{"formula": "GdMnO3", "sg": "Pnma", "xc": "r2SCAN+U+rVV10", "volume [Å³/atom]": 11.5, "experiment": "volume = 11.59 Å³/atom (diffraction)"}
{"formula": "AgBa2O2Cl2", "sg": "I4/mmm", "xc": "r²SCAN", "volume [Å³/atom]": 21.4}
{"formula": "SrNi3Pd2Sb3", "sg": "Cmcm", "xc": "r²SCAN", "volume [Å³/atom]": 19.1}
{"formula": "MoN2Br2", "sg": "C2/m", "xc": "r²SCAN", "volume [Å³/atom]": 22.8}